At the HSE06 level, Ag2SnF7 (C2/c) shows a calculated band-gap energy of 2.28 eV.
According to HSE06+D3, Sr3Fe2O5Br2 (#139) has a calculated band-gap energy of 3.68 eV.
As measured, CoGe2 (phase not stated) has a band gap of 0 eV (metallic, no gap). At the r²SCAN level, CoGe2 (#140) shows a calculated band-gap energy of 0.00 eV.
When Cd0.5Zn0.5S0.5Se0.5 (wurtzite, P63mc) is measured, the band gap is 2.45 eV (film, 300 K, optical transmission). According to HSE06, CdZnSeS (R3m) has a calculated band-gap energy of 2.23 eV.
At the r²SCAN level, Li4Ca(BO3)2 (Pnnm) shows a calculated band-gap energy of 5.52 eV.
According to HSE06, Ba3(AsO4)2 (#166) has a calculated band-gap energy of 6.33 eV.
At the r2SCAN+rVV10 level, SrZnAsF (P4/nmm) shows a calculated band-gap energy of 1.07 eV.
At the HSE06 level, MgIn2GeN4 (#121) shows a calculated band-gap energy of 1.95 eV.
At the HSE06 level, BiCu3Se4 (#121) shows a calculated band-gap energy of 0.00 eV.
According to HSE06, Ag2GaBSe4 (P1) has a calculated band-gap energy of 2.07 eV.
Measurements on MnTa4S8 (P63/mmc) find a band gap of 0 eV (metallic, no gap). According to r²SCAN, MnTa4S8 (#194) has a calculated band-gap energy of 0.00 eV.
At the r²SCAN level, Na3(BH4)2 (#166) shows a calculated band-gap energy of 0.00 eV.
According to HSE06, c-Na3PSe4 has a calculated band-gap energy of 2.01 eV.
At the HSE06 level, Y5Au2 (#15) shows a calculated band-gap energy of 0.00 eV.
According to HSE06, ZnAlBS4 (#82) has a calculated band-gap energy of 4.08 eV.
According to r²SCAN, KPF6 (#225) has a calculated band-gap energy of 8.27 eV.
According to HSE06, BiIn2Se4I (#62) has a calculated band-gap energy of 2.14 eV.
At the HSE06 level, NaBaBi (#189) shows a calculated band-gap energy of 0.84 eV.
As measured, CuP2 (P21/c) has a band gap of 1.55 eV (optical absorption edge at room temperature). At the HSE06 level, CuP2 (#14) shows a calculated band-gap energy of 1.52 eV.
According to G0W0 with spin-orbit coupling, LaAsP4 (P21/m) has a calculated band-gap energy of 0.66 eV.
In experiments on CuAlSnSe4 (tetragonal), the band gap is 1.9 eV. According to HSE06, CuAlSnSe4 (#82) has a calculated band-gap energy of 1.63 eV.
In experiments on As4S4 (P21/c), the band gap is 2.4 eV (single crystal, photoconductivity threshold). At the G0W0 with spin-orbit coupling level, realgar (As4S4) shows a calculated band-gap energy of 2.95 eV.
According to HSE06, ordered Mg0.5Cd0.5Te0.25Se0.75 (#5) has a calculated band-gap energy of 2.39 eV.
At the HSE06 level, NaInW2O8 (#13) shows a calculated band-gap energy of 4.78 eV.